Calculated properties

Crystal; Symmetry; System; Functional; Remark; Result; experimental value
GeScSbTe4; -; sheet; DFT (PBE); doubtful; ionisation energy 5.73 eV; -
tetragonal barium zirconium titanium oxide (Ba₂ZrTiO₆); P4/mmm; uniaxial strain ∥ [110]: -1%; HSEsol; -; calculated energy gap 3.71 eV; unstrained Ba2ZrTiO6 (alloy, Pm-3m): band gap = 3.3 eV (diffuse reflectance)
hexagonal TlGaSeTe; P6̄m2; -; DFT-LDA; -; formation energy -0.24 eV/atom; -
Y₂OSe₂; -; nanosheet, lattice parameters set to Bi₂OSe₂ values; optB88-vdW; -; ionisation energy 5.01 eV; -
Li2SrTaNbO7; Cmcm; -; DFT (PBE); -; conduction-band effective mass 0.43 m₀; -
CrMoN2; R-3m; on the lattice of CrNbN2; DFT (PBEsol); -; "DOS near EF (about ±0.2 eV) 0.704 states/eV per atom; average Fermi velocity 3.743 10⁵ m/s; degree of spin polarisation around EF 23.84 %; maximum atom-resolved spin moment 2.331 μB"; -
orthorhombic tantalum chromium molybdenum nitride (TaCr₂MoN₄); Pmm2; -; r2SCAN meta-GGA; -; calculated energy gap 0.00 eV; -
BaPbBr6; R-3m; -; WC; without LO-TO splitting; ω_max(Γ) 168 1/cm; -
rhombohedral LaPdCu₄ intermetallic; R3m; external pressure of 6 GPa; RPBE; -; DOS near EF (about ±0.2 eV) 0.483 states/eV per atom; -
orthorhombic Mn₅FeSn₂ intermetallic; Amm2; external pressure of 15 GPa; DFT (PBEsol); -; maximum atom-resolved spin moment 1.533 μB; -
rhombohedral indium gallium phosphide (In₆GaP₇); R3m; -; GFN1-xTB (tight binding); -; "Hill shear modulus 26.44 GPa; VRH Young's modulus 70.30 GPa; C11 106.8 GPa; C12 51.18 GPa; C13 45.76 GPa; C33 120.1 GPa"; -
rock-salt SiC; Fm3̄m; -; DFT-LDA; -; V/N 8.1 Å3/atom; SiC (R3m): volume = 10.36 Å³/atom (diffraction)